DFT results

rigid-ion Morse (force field) gives ordered Ba0.5Sr0.5TiO3 (P4/mmm) (biaxial ε∥ = -1.5%, (110) plane) an average volume per atom of 12.2 A^3/atom. Stillinger-Weber (force field) predicts that ordered Cd0.2Zn0.8Se (I-4m2) (-2% uniaxial deformation along [001]) has an E_strain of 1.889 meV/atom and a uniaxial stress σ (positive in tension) of -1.258 GPa. GGA-PBE predicts that ZnMnTe2 (Pmmm) has a DOS within ~0.4 eV of EF of 0.289 states/eV per atom and a largest local magnetic moment (spin contribution) of 3.833 μB. r²SCAN gives MnHg (P4/mmm) (constrained to the PdHg lattice) a vL (polycrystal) of 3.499 km s⁻¹, a polycrystalline transverse sound velocity of 1.672 km s⁻¹ and a Debye temperature (elastic) of 215.0 K. GGA-PBEsol predicts that RuRhGa2 (P4/mmm) has a DOS within ~0.2 eV of EF of 0.352 states/eV per atom and a mean Fermi velocity ⟨vF⟩ of 6.042 10⁵ m/s. DFT-LDA predicts that Cu4TiS4 (I-42m) has an average volume per atom of 16.2 A^3/atom. DFT-LDA gives D022 vanadium trialuminide (remark: doubtful) a DOS within ~0.2 eV of EF of 0.210 states/eV per atom. DFT-LDA predicts that TaSnSe4 (P-3m1) has a DOS within ~0.2 eV of EF of 0.345 states/eV per atom. GGA-PBE predicts that magnesium titanium trioxide (MgTiO3) (I4/mcm) has an average volume per atom of 10.6 A^3/atom. In experiments on MgTiO3 (R-3), the volume is 10.26 Å³/atom (diffraction). MACE-MPA-0 (machine-learned potential) gives EuCaMn4P4 (P2/m) a bulk modulus B of 71 GPa. optB88-vdW predicts that a 2D form of Hf3SSe3Te2 (remark: doubtful) has a VBM depth below vacuum of 5.09 eV. DFT-LDA gives Y3Sc2In3N8 (Cm) (remark: doubtful: it includes the strain energy of another functional's geometry) a formation enthalpy of -1.31 eV atom⁻¹. RPBE predicts that MgZn2Se3 (Imm2) (remark: doubtful: it includes the strain energy of another functional's geometry) has a formation enthalpy of -0.81 eV atom⁻¹. revPBE gives rock salt rubidium chloride (Fm-3m) (biaxial ε∥ = +1.5%, (001) plane) a calculated smallest direct gap of 5.272 eV. As measured, unstrained RbCl (NaCl type, Fm-3m) has a band gap of 8.2 eV. rigid-ion Morse (force field) predicts that Nd2NiO4 (I4/mmm) (biaxial ε∥ = -2%, (110) plane) has an E_strain of 9.802 meV/atom and a mean biaxial stress (tension positive) of -5.803 GPa. GGA-PBE predicts that TaVGe2Si2 (Cm) has an electronic density of states at the Fermi level N(EF) of 0.350 states/eV per atom. vdW-DF-cx gives LuScSi2O7 (C2) an effective mass of electrons of 2.09 m_e. r²SCAN predicts that ordered Hf0.25Zr0.5Ti0.25O2 (I-4) (+1% uniaxial deformation along [110]) has a calculated Eg of 3.79 eV. GGA-PBE predicts that RuNiGe2 (P2_1) (biaxial ε∥ = +0.5%, (010) plane) has an electronic density of states at the Fermi level N(EF) of 0.154 states/eV per atom, an E_strain of 0.476 meV/atom and a mean biaxial stress (tension positive) of 1.072 GPa. GGA-PBEsol predicts that Tl6WO6 (R-3) has a calculated smallest direct gap of 1.734 eV. PET-OMAD-S (machine-learned potential) gives ordered Ga0.5Al0.5P0.75As0.25 (Pm) (biaxial ε∥ = +3.6%, (100) plane) an average volume per atom of 22.0 A^3/atom. r²SCAN gives Si7C (P-43m) (biaxial ε∥ = -1.5%, (001) plane) an average volume per atom of 16.9 A^3/atom. r²SCAN gives Hf3NbO8 (P-4m2) (biaxial ε∥ = -0.8%, (110) plane) an E_strain of 2.101 meV/atom and a mean biaxial stress (tension positive) of -3.550 GPa. GFN1-xTB (tight binding) gives ordered Si0.5Ge0.25Sn0.25 (P3m1) (biaxial ε∥ = -4.5%, (0001) plane) an E_strain of 28.76 meV/atom and a mean biaxial stress (tension positive) of -4.205 GPa. HSE06@PBE gives monoclinic lithium zirconium oxide (biaxial ε∥ = +1%, (001) plane) a calculated smallest direct gap of 5.849 eV. In the lab, unstrained Li2ZrO3 (C2/c) shows a smallest direct gap of 5.5 eV (powder, UV-vis diffuse reflectance). GGA-PBEsol predicts that rock salt zirconium(III) nitride (+2.25% [001] uniaxial strain, lateral dimensions fixed) has a DOS within ~0.2 eV of EF of 0.338 states/eV per atom, a mean Fermi velocity ⟨vF⟩ of 9.977 10⁵ m/s, an E_strain of 9.689 meV/atom and a uniaxial stress σ (positive in tension) of 11.42 GPa. r²SCAN+D3(BJ) gives cadmium monoxide (CdO) (Fm-3m) (remark: doubtful: the gap is so narrow that the bands may be crossed or inverted) a calculated smallest direct gap of 1.545 eV. When it is measured, the smallest direct gap is 2.3 eV (rocksalt, optical band gap). SCAN gives HfV2Si3C6 (P31m) (remark: doubtful: it includes the strain energy of another functional's geometry) a formation enthalpy of -0.06 eV atom⁻¹. HSE06@PBE gives Ga2PAs (Cm) (-2% biaxial strain in the (100) plane) a calculated smallest direct gap of 2.025 eV. As measured, GaP0.5As0.5 (alloy, F-43m) has a smallest direct gap of 2.04 eV (polycrystal, 1e+17 carriers per cm³, 300 K, electroreflectance). GGA-PBE predicts that Fe2PtNi2 (Cm) (biaxial ε∥ = +3%, (001) plane) has a net magnetic moment μ of 1.44 μB/atom. LAK gives Pb2SnS2Te (I4mm) (remark: doubtful: it includes the strain energy of another functional's geometry) a formation enthalpy of -0.50 eV atom⁻¹. r²SCAN gives ordered CdS0.5Te0.5 (R3m) (remark: without LO-TO splitting) a maximum zone-center phonon frequency (no LO-TO splitting) of 257 cm⁻¹.